Computed values

* orthorhombic ScHg2RbTe4 (space group I222, orthorhombic): rev-vdW-DF2 volume 38 Å³ per atom
* hexagonal Ag3RuNb2 (space group P6_3/mmc, hexagonal): r2SCAN meta-GGA elastic constant C33 224.0 GPa, elastic constant C44 39.18 GPa, Poisson's ratio (Hill average) 0.382, longitudinal speed of sound in a polycrystal 4.711 km/s, transverse speed of sound in a polycrystal 2.056 km/s, elastic Debye temperature 267.9 K
* orthorhombic Rh2LaP (space group Cmmm, orthorhombic): MACE-MPA-0 (machine-learned potential) volume 19 Å³ per atom
* orthorhombic Rb3SbO4 (space group Imm2, orthorhombic): SevenNet-l3i5+D3(BJ) (machine-learned potential) volume 24 Å³ per atom
* tetragonal BiZrSc (space group P4/nmm, tetragonal): LDA (VWN) density of states within about 0.2 eV of the Fermi level 0.931 states/eV per atom
* rhombohedral YCaSe2 (space group R-3m, rhombohedral), biaxial ε∥ = +1.5%, (0001) plane: DFT-LDA volume 24 Å³ per atom
* monoclinic Ru3Cd2O8 (space group C2/m, monoclinic): MACE-MPA-0 (machine-learned potential) shear modulus (Hill average) 28.91 GPa, Young's modulus (Hill average) 79.91 GPa, Poisson's ratio (Hill average) 0.382, longitudinal speed of sound in a polycrystal 4.780 km/s, transverse speed of sound in a polycrystal 2.088 km/s, elastic Debye temperature 301.4 K
* tetragonal Mo7Zr (space group P4/mmm, tetragonal): EAM (force field) (remark: without LO-TO splitting) highest zone-center phonon 285 cm⁻¹
* orthorhombic Al3Ga4N3As4 (space group Imm2, orthorhombic): SevenNet-0 (machine-learned potential) lowest optical phonon at the zone centre (negative if imaginary) 45.53 cm⁻¹
* tetragonal Ir6CrZr (space group P4/mmm, tetragonal): MACE-MPA-0 (machine-learned potential) shear modulus (Hill average) 173.5 GPa, Young's modulus (Hill average) 435.3 GPa, elastic constant C11 530.3 GPa, elastic constant C12 144.0 GPa, elastic constant C13 210.6 GPa, elastic constant C33 463.9 GPa
* trigonal GaB2N2P (space group P3m1, trigonal): BEEF-vdW theoretical band gap 0.4 eV
* monoclinic Ag3Au8 (space group C2/m, monoclinic): AM05 density of states within about 0.4 eV of the Fermi level 0.263 states/eV per atom
* monoclinic ordered Ta0.5Nb0.5Ir5 (space group C2/m, monoclinic): vdW-DF-cx density of states within about 0.4 eV of the Fermi level 0.684 states/eV per atom
* ScFeO3 (space group R-3c): PBEsol+SOC density of states within about 0.2 eV of the Fermi level 0.534 states/eV per atom, largest spin moment on one atom 0.874 μB, largest orbital moment on one atom, in size 0.036 μB; vs experimental value: ScFeO3 (R3c): ordered moment = 3.71 μB (for Fe, 5 K, neutron powder diffraction)
* CaTi2O4 (space group Cmcm): r2SCAN meta-GGA volume 11 Å³ per atom; vs experimental value: volume = 10.87 Å³/atom (diffraction)
* Mo4Co3Pt3 (space group P3m1): EAM (force field) elastic constant C44 35.33 GPa, Poisson's ratio (Hill average) 0.393, longitudinal speed of sound in a polycrystal 4.164 km/s, transverse speed of sound in a polycrystal 1.751 km/s, elastic Debye temperature 243.1 K
* rhombohedral Sn6CuPt3 (space group R-3m, rhombohedral): GGA-PBEsol density of states within about 0.2 eV of the Fermi level 0.340 states/eV per atom
* monoclinic CuNa2NiO4 (space group P2/m, monoclinic): BEEF-vdW density of states within about 0.2 eV of the Fermi level 0.446 states/eV per atom, spin polarisation near the Fermi level -11.76 %, largest spin moment on one atom 0.755 μB
* BaAs (space group P-6m2), on the lattice of BaSb: HSE06 hybrid DFT theoretical band gap 0.5 eV
* tetragonal Al2Pd2La (space group P4/nmm, tetragonal): optB88-vdW density of states within about 0.2 eV of the Fermi level 0.718 states/eV per atom
* SrNiF6 (space group R-3): HSE06 hybrid DFT volume 14 Å³ per atom; vs experimental value: SrNiF6 (R-3m): volume = 12.02 Å³/atom (diffraction)
* C16H10O4S10 (space group P-1), at 1 GPa: r2SCAN+D3(BJ) (remark: without LO-TO splitting) highest zone-center phonon 3196 cm⁻¹
* CaSrPBr (space group R3m): GGA-PBEsol volume 29 Å³ per atom
* monoclinic Al4CuPtCaSr (space group C2, monoclinic), C2 configuration: PET-OMAD-S (machine-learned potential) formation energy -0.6 eV per atom